Calculated properties

[DFT-PBEsol] monoclinic lanthanum cobalt manganese oxide: magnetic moment = 0.6 μB/atom [experiment: saturation moment per atom = 0.568 μB (powder, 5 K, vibrating-sample magnetometry at 5 T)]
[DFT (LDA)] Mg2Cd3S4Se in R3m, rhombohedral, (11-20) facet, t_film = 8.2 Å: electron affinity = 4.0 eV
[optB88-vdW] HfZrCTe in P-3m1, neutral Hf-on-Zr antisite, 32-atom cell, from the pure elements (remark: doubtful: it includes the strain energy of another functional's geometry): formation energy = 0.1 eV
[LAK] triiron aluminide (Fe3Al) in Fm-3m, cubic: density of states within about 0.4 eV of the Fermi level = 0.700 states/eV per atom, spin polarisation near the Fermi level = -58.05 %, largest spin moment on one atom = 2.896 μB [experiment: ordered moment = 2.16 μB (DO3, for Fe, 298 K, Fe_II site (8 Fe neighbours), spin moment, neutron diffraction)]
[DFT-r2SCAN] Y5PdIn4 in P4/mmm, (110) surface, 9.9 Å film: surface energy = 1.0 J/m2
[DFT (LDA)] Ga2AlAs3 in C2, monoclinic: electron effective mass = 0.06 m_e
[optPBE-vdW] MgZrNb2O8 in P2, monoclinic, substitutional vanadium impurity at the Zr site, 1/4 substitution: net spin moment of the cell = 0.999 μB, largest spin moment on one atom = 0.916 μB
[DFT-r2SCAN] RbCaCO3F in P-6m2, hexagonal, (11-20) facet, t_film = 12.8 Å: surface energy = 0.5 J/m2
[r²SCAN+D4] Li2O in P42/mnm, (110) surface, 9.1 Å film: ionization potential = 3.3 eV
[HISS] Mg3ZnO4 in P4/nmm, (100) surface, 7.5 Å film: computed band gap = 3.2 eV
[SOGGA11] Cs2NaAsBr6 in Fm-3m, cubic, neutral Br vacancy defect, 30 atoms/cell: net spin moment of the cell = 1 μB, largest spin moment on one atom = 0.324 μB
[DFT-r2SCAN] Sr3Ag9In2 in C2/m, La substituting for Sr (18-fold site), 1 in 6: substitution energy = 0.1 eV
[HSE12s] NbGe, slab cut parallel to the (001) plane, ca. 10 Å thick, outermost niobium exchanged for manganese: magnetic moment = 0.5 μB/atom
[DFT-PBEsol] YBiSe in P4/nmm, (100) surface, 8.4 Å film: ionization potential = 4.6 eV
[DFT-r2SCAN] FeCo2 in P4/mmm, neutral Fe vacancy, 24-atom cell: density of states within about 0.4 eV of the Fermi level = 0.656 states/eV per atom, spin polarisation near the Fermi level = -60.12 %, net spin moment of the cell = 50.02 μB, largest spin moment on one atom = 3.034 μB
[PET-MAD-S 1.6 (machine-learned potential)] Pd5AgP in P4/mmm, Pt substituting for Ag, 1 in 4: substitution energy = 0.1 eV
[optB86b-vdW] SnGe2SeTe2 in Cm, monoclinic, (010) facet, t_film = 6.3 Å (remark: doubtful: the k-mesh, or the interpolation on it, may be too coarse): computed smallest direct gap = 0.564 eV
[DFT-r2SCAN] inverse trirutile WV2O6, substitutional As impurity at the vanadium site, 1/8 substitution: density of states within about 0.4 eV of the Fermi level = 0.279 states/eV per atom, spin polarisation near the Fermi level = 98.92 %, net spin moment of the cell = 14 μB, largest spin moment on one atom = 1.686 μB
[DSH] Mg2SiO4 in Fd-3m, Zr substituting for Mg, 1 in 8: computed widest gap near the Fermi level = 5.461 eV, computed gap between filled and empty levels = 3.332 eV [experiment: undoped Mg2SiO4 (forsterite, Pnma): band gap = 7.8 eV]
[rev-vdW-DF2] ZrV2Ru3 in P4/mmm, tetragonal: density of states within about 0.2 eV of the Fermi level = 0.972 states/eV per atom
[DFT-r2SCAN] CaTaN2 in R-3m, (10-10) surface, 4.5 Å film: surface energy = 2.6 J/m2
[rev-vdW-DF2] Ca2RhPt3Sn4 in P-4m2, neutral Pt vacancy (4-fold site), 30-atom cell, from the pure elements (remark: doubtful: it includes the strain energy of another functional's geometry): formation energy = 0.5 eV
[TASK] In5GaP5As in Pmm2, orthorhombic, neutral P vacancy defect (site 4 of 5), 24 atoms/cell (remark: doubtful: the moment doesn't fit the electron count, so bands are partly filled on this k-mesh): computed widest gap near the Fermi level = 0.424 eV, computed gap between filled and empty levels = 0.000 eV
[PBEsol+SOC] scheelite-type UGeO4, (001) facet, t_film = 8.2 Å (remark: doubtful: so small a gap may close between the k-points): computed band gap = 0.0 eV
[DFT-r2SCAN] RbCuO2 in Cmcm, orthorhombic, (100) facet, t_film = 12.1 Å: electron affinity = 3.0 eV
[DFT-HSE06] L12 NbRu3 in Pm-3m, cubic, substitutional Co impurity at the Ru site, 4.17% Co doping: density of states within about 0.4 eV of the Fermi level = 0.829 states/eV per atom
[optB88-vdW] CaMgSi2P4 in I-4, (100) surface, 6.3 Å film: electron affinity = 5.6 eV
[vdW-DF2] tricopper silicide (Cu3Si) in Pmmn, orthorhombic, substitutional Ni impurity at the Cu site (site 1 of 2), 1/24 substitution (remark: doubtful: it includes the strain energy of another functional's geometry): substitution energy = -0.5 eV
[EV93] Y2NiN2 in I4/mmm, tetragonal, (001) facet, t_film = 11.9 Å: computed band gap = 0.0 eV
[PET-OMat-S (machine-learned potential)] NiAg8In5 in Amm2: formation energy = 0.0 eV/atom
[DFT-PBEsol] TaIrO4 in C2/m, monoclinic: electron effective mass = 0.59 m_e
[vdW-DF-cx] H8CdCuO4Cl4 in P-1, triclinic, neutral O vacancy defect (3-fold site), 36 atoms/cell: net spin moment of the cell = 2 μB, largest spin moment on one atom = 0.538 μB